Calculated properties

AuCl3 [P21/c]
functional: evGW0@r²SCAN
theoretical minimum vertical band gap: 3.658 eV
median optical transition energy: 8.457 eV

pyrite-type O₂Pb
functional: DFT (PBEsol)
average volume per atom: 12.9 Å^3/atom
experiment: O2Pb (P42/mnm): volume = 13.88 Å³/atom (diffraction)

CrNiW [Imma], under biaxial strain of +2% in the (010) plane
functional: DFT (PBEsol)
average volume per atom: 12.5 Å^3/atom

CoMnO2F2 [Cmmm]
functional: DFT (r2SCAN)
remark: not the ground state
mean density of states in a window of roughly ±0.2 eV centred on E_F: 0.284 states/eV per atom
near-E_F spin polarization: 10.42 %
largest local spin magnetic moment μ_spin: 3.481 Bohr magnetons

IrTa [Pmma]
functional: hybrid DFT (HSE06)
average volume per atom: 15.8 Å^3/atom
experiment: volume = 15.47 Å³/atom (diffraction)

C₃H₈ClNO₄ [P2₁/c], under 3 GPa
functional: r²SCAN+D3(BJ)
effective mass of electrons: 1.36 mₑ

ordered ZnTe₀.₃₇₅Se₀.₆₂₅ [Cm]
functional: r²SCAN+rVV10
average volume per atom: 24.8 Å^3/atom

MgZrCo2 [Fm-3m], +1.5% biaxial strain in the (110) plane
functional: DFT (r2SCAN)
theoretical band gap: 0.00 eV

chalcopyrite InLiTe₂ [I-42d]
functional: GLLB-SC
effective mass of electrons: 0.25 mₑ

Sc2FeCo3 [R-3m]
functional: SevenNet-l3i5 (machine-learned potential)
bulk modulus B_0: 107 GPa

FePSb [Pmn2₁]
functional: DFT (r2SCAN)
formation energy: -0.06 eV per atom

ordered Sn₀.₁Ge₀.₁Si₀.₈ [Imm2]
functional: revTPSS
formation energy: 0.07 eV per atom

Ir₃O₈Ru [Immm], under biaxial strain of -1% in the (100) plane
functional: DFT (PBEsol)
mean density of states in a window of roughly ±0.4 eV centred on E_F: 0.460 states/eV per atom
total energy per atom referenced to zero strain: 3.286 meV atom⁻¹
mean in-plane stress σ_∥ (positive = tensile): -4.833 GPa

Fe₅Mn₂Ti [I4/mmm]
functional: SevenNet-l3i5 (machine-learned potential)
frequency of the lowest Γ-point optical mode (negative values denote imaginary frequencies): 93.63 cm-1

Ge₃NiS₄ [Pmmm]
functional: DFT (PBEsol)
formation energy: -0.22 eV per atom

C₂H₆Br₅SeTa [Cmc2₁]
functional: r²SCAN+D3(BJ)
hole conductivity effective mass (directional harmonic mean): 2.362 mₑ

AgCu2TiSe4 [I-42m], on the lattice of AgCu2SnSe4
functional: DFT (r2SCAN)
mean density of states in a window of roughly ±0.2 eV centred on E_F: 0.833 states/eV per atom

AlCu₅NiRu [Pmm2]
functional: LAK
theoretical band gap: 0.00 eV

B1 FRb
functional: GLLB-SC
theoretical minimum vertical band gap: 11.58 eV
experiment: band gap = 10.3 eV (NaCl structure)

As₂Ba₂Ni [I4/mmm]
functional: optB88-vdW
mean density of states in a window of roughly ±0.2 eV centred on E_F: 0.819 states/eV per atom
near-E_F spin polarization: -23.09 %
largest local spin magnetic moment μ_spin: 0.632 Bohr magnetons

F₃Kr [P2₁/c]
functional: rVV10
remark: doubtful
effective mass of electrons: 2.95 mₑ

Cd₂HgMgTe₄ [R3m]
functional: hybrid DFT (HSE06)
effective mass of electrons: 0.09 mₑ

Cu₂Se₄SiZn [Pmn2₁], under 2 GPa
functional: hybrid DFT (HSE06)
theoretical band gap: 1.82 eV
experiment: Cu2Se4SiZn (wurtz-stannite, Pmn21) at ambient pressure: band gap = 2.2 eV (indirect, E parallel to c, extrapolated to 0 K)

B2 InLa
functional: hybrid DFT (HSE06)
elastic tensor component C44: 44.03 GPa
ν_VRH: 0.286
polycrystalline longitudinal sound velocity: 3.534 km/s
transverse acoustic velocity v_T in polycrystalline form: 1.933 km/s
elastic Debye temperature θ_D: 204.7 K

CoSc₂Sn [P4/mmm]
functional: DFT (PBEsol)
frequency of the lowest Γ-point optical mode (negative values denote imaginary frequencies): 94.46 cm-1

Ag₂EuSi₂ [I4/mmm], under biaxial strain of +1.6% in the (110) plane
functional: PET-OMat-S (machine-learned potential)
total energy per atom referenced to zero strain: 4.456 meV atom⁻¹
mean in-plane stress σ_∥ (positive = tensile): 2.200 GPa

C₂Mg [P4₂/mnm], +1.5% equibiaxial strain in (110), other strain components zero
functional: hybrid DFT (HSE06)
effective mass of electrons: 0.42 mₑ

W3VS6Se2 [P3m1]
functional: rVV10
theoretical band gap: 0.00 eV

MoS₃SeW, freestanding sheet, uniaxially strained in-plane by +1%, normal to a shortest lattice vector
functional: DFT (PBEsol)
remark: without LO-TO splitting
highest phonon wavenumber at q = 0 (without LO–TO splitting): 442 cm-1

Ni₃Si [Fm-3m]
functional: DFT-LDA
mean density of states in a window of roughly ±0.2 eV centred on E_F: 0.652 states/eV per atom
mean magnitude of the group velocity on the Fermi surface: 4.622 10⁵ m/s

B₆LuMn₂ [Immm]
functional: DFT (PBEsol)
R at 589 nm: 53.97 %
n at 589 nm: 2.596
k at 589 nm: 3.103
n at 193 nm: 1.987
k at 193 nm: 2.056

ordered Cd₀.₂Hg₀.₈Se [I-4]
functional: DFT-LDA
elastic tensor component C44: 22.70 GPa
ν_VRH: 0.402
polycrystalline longitudinal sound velocity: 3.353 km/s
transverse acoustic velocity v_T in polycrystalline form: 1.358 km/s
elastic Debye temperature θ_D: 151.7 K